Task: estimate the DFT (r2SCAN) result for Cu2ZnGeS2Se2 (space group Fmm2, No. 42).
Answer: length of lattice vector a 7.620 Å, b 7.725 Å and cell parameter along the c axis 10.92 Å

Task: estimate the DFT (r2SCAN) result for Ca at the Pt position in MoPt2-type WPt2 (5.56% Ca).
Answer: length of lattice vector a 2.774 Å, b 3.987 Å, cell parameter along the c axis 8.379 Å, average distance from the impurity site to the 12 nearest atoms 2.841 Å and relative variation of the volume per atom 1.859 %

Q: What does DFT (r2SCAN) give for Mn substituting for Ti (site 2 of 2) in Ti2Ir3Rh3 (space group P-6m2) (1 in 6)?
A: The length of lattice vector a is 5.463 Å, the cell parameter along the c axis is 4.367 Å, the average distance from the impurity site to the 12 nearest atoms is 2.709 Å and the relative variation of the volume per atom is -0.386 %.

Task: estimate the DFT-PBEsol result for Cl at the O position in Li6UO6 (space group R-3m, No. 166) (1 in 24).
Answer: length of lattice vector a 8.420 Å, cell parameter along the c axis 7.436 Å, average distance from the impurity site to the 5 nearest atoms 2.332 Å and relative variation of the volume per atom 2.766 %

Task: estimate the hybrid DFT (HSE06) result for CaSe (space group P6_3/mmc, No. 194).
Answer: length of lattice vector a 4.096 Å, cell parameter along the c axis 7.333 Å, mass density 3.712 g cm⁻³, ⟨d_NN⟩ 2.992 Å and avg. distance from Ca to its 6 NNs 2.992 Å
When CaSe (cubic, Fm-3m) is measured, the density is 3.8 g/cm³ (298 K).

Task: estimate the DFT (r2SCAN) result for Zn at the Si position (site 2 of 2) in 4H-SiC (1 in 16).
Answer: length of lattice vector a 3.084 Å, cell parameter along the c axis 10.16 Å, average distance from the impurity site to the 4 nearest atoms 2.039 Å and relative variation of the volume per atom 1.304 %

Task: estimate the r2SCAN+D3(BJ) result for ordered Hf0.5Ti0.5VSe4 (space group C2/m, No. 12).
Answer: length of lattice vector a 13.63 Å, b 3.525 Å, cell parameter along the c axis 12.24 Å, mass density 6.062 g cm⁻³, ⟨d_NN⟩ 2.537 Å and cell angle beta (conventional cell) 116.6 deg

Task: estimate the DFT (r2SCAN) result for NaBiHf2O6 (space group C2/m, No. 12).
Answer: length of lattice vector a 11.16 Å, b 5.713 Å and cell parameter along the c axis 5.612 Å

Q: What does DFT (r2SCAN) give for La2Pd3CuAl4 (space group P-4m2, No. 115)?
A: The length of lattice vector a is 4.399 Å and the cell parameter along the c axis is 10.09 Å.

Task: estimate the hybrid DFT (HSE06) result for Na at the Mo position in wolframite-type MgMoO4 (1 in 4).
Answer: length of lattice vector a 4.781 Å, b 5.858 Å, cell parameter along the c axis 5.065 Å, average distance from the impurity site to the 4 nearest atoms 2.262 Å and relative variation of the volume per atom 8.900 %

Task: estimate the DFT (r2SCAN) result for Pt at the Cu position in Ag5Cu (space group Amm2, No. 38) (1 in 6).
Answer: length of lattice vector a 4.689 Å, b 2.844 Å, cell parameter along the c axis 14.84 Å, average distance from the impurity site to the 12 nearest atoms 2.842 Å and relative variation of the volume per atom 0.465 %

Q: What does DFT (r2SCAN) give for Sr2LaCu9 (space group C2/m, No. 12)?
A: The length of lattice vector a is 9.181 Å, the b is 5.301 Å and the cell parameter along the c axis is 9.035 Å.

Q: What does hybrid DFT (HSE06) give for S at the O position (next to 1 Mn and 2 Ti) in TiMnO4 (space group P2_1/c, No. 14) (1 in 24)?
A: The length of lattice vector a is 5.405 Å, the b is 4.545 Å, the cell parameter along the c axis is 5.389 Å, the average distance from the impurity site to the 3 nearest atoms is 2.208 Å and the relative variation of the volume per atom is 3.573 %.

Q: What does DFT (r2SCAN) give for Li at the Mg position in ordered Mg0.2Zn0.8S0.8Se0.2 (space group Imm2, No. 44) (1 in 5)?
A: The length of lattice vector a is 3.873 Å, the b is 3.862 Å, the cell parameter along the c axis is 27.62 Å, the average distance from the impurity site to the 4 nearest atoms is 2.398 Å and the relative variation of the volume per atom is -0.615 %.

Q: What does DFT (r2SCAN) give for HfTi2GeO8 (space group Cmmm)?
A: The length of lattice vector a is 6.485 Å, the b is 6.543 Å, the cell parameter along the c axis is 6.028 Å, the mass density is 6.165 g cm⁻³, the ⟨d_NN⟩ is 1.941 Å and the avg. distance from Ge to its 6 NNs is 1.912 Å.

Task: estimate the hybrid DFT (HSE06) result for GaTaO4 (space group C2/m, No. 12).
Answer: length of lattice vector a 12.53 Å, b 3.750 Å, cell parameter along the c axis 6.685 Å, mass density 6.958 g cm⁻³, ⟨d_NN⟩ 1.884 Å and cell angle beta (conventional cell) 107.0 deg

Q: What does DFT-PBEsol give for MnPdNi4 (space group F-43m, No. 216)?
A: The length of lattice vector a is 6.549 Å.

Task: estimate the DFT (r2SCAN) result for La3Al3Si (space group Imm2, No. 44).
Answer: length of lattice vector a 4.283 Å, b 4.552 Å, cell parameter along the c axis 19.41 Å, mass density 4.613 g cm⁻³, ⟨d_NN⟩ 2.844 Å and minimum distance between any two atoms 2.482 Å

Task: estimate the DFT (r2SCAN) result for As substituting for Te (site 1 of 4) in a sheet of Sb2STe2 (1 in 8).
Answer: length of lattice vector a 4.135 Å, b 7.170 Å, separation of the outermost nuclei along the surface normal 7.519 Å, average distance from the impurity site to the 3 nearest atoms 2.718 Å and relative variation of the area per atom -3.188 %

Task: estimate the DFT (r2SCAN) result for Sn2BiSbSe5 (space group Cm).
Answer: length of lattice vector a 13.37 Å, b 5.911 Å, cell parameter along the c axis 9.452 Å, mass density 6.048 g cm⁻³, ⟨d_NN⟩ 2.761 Å and cell angle beta (conventional cell) 134.9 deg

Task: estimate the DFT (r2SCAN) result for La2SnGe2 (space group P4/mbm, No. 127).
Answer: length of lattice vector a 7.687 Å and cell parameter along the c axis 4.496 Å

Task: estimate the DFT (r2SCAN) result for Pd4AgO8 (space group C2/m, No. 12).
Answer: length of lattice vector a 10.64 Å, b 6.134 Å, cell parameter along the c axis 5.844 Å, mass density 6.119 g cm⁻³, ⟨d_NN⟩ 2.052 Å and cell angle beta (conventional cell) 109.7 deg

Q: What does DFT-PBEsol give for monoclinic WO3 (space group P21/c)?
A: The length of lattice vector a is 7.622 Å, the b is 7.509 Å, the cell parameter along the c axis is 10.78 Å and the cell angle beta (conventional cell) is 134.8 deg.
Measurements on it find a = 7.297, b = 7.528, c = 7.68 Å (monoclinic, powder, P21/n setting, XRD Rietveld refinement, on the paper's own axes).

Q: What does DFT (r2SCAN) give for Mn substituting for Ir in IrCoPt (space group I4mm) (1 in 18)?
A: The length of lattice vector a is 2.703 Å, the cell parameter along the c axis is 11.16 Å, the average distance from the impurity site to the 12 nearest atoms is 2.697 Å and the relative variation of the volume per atom is 0.097 %.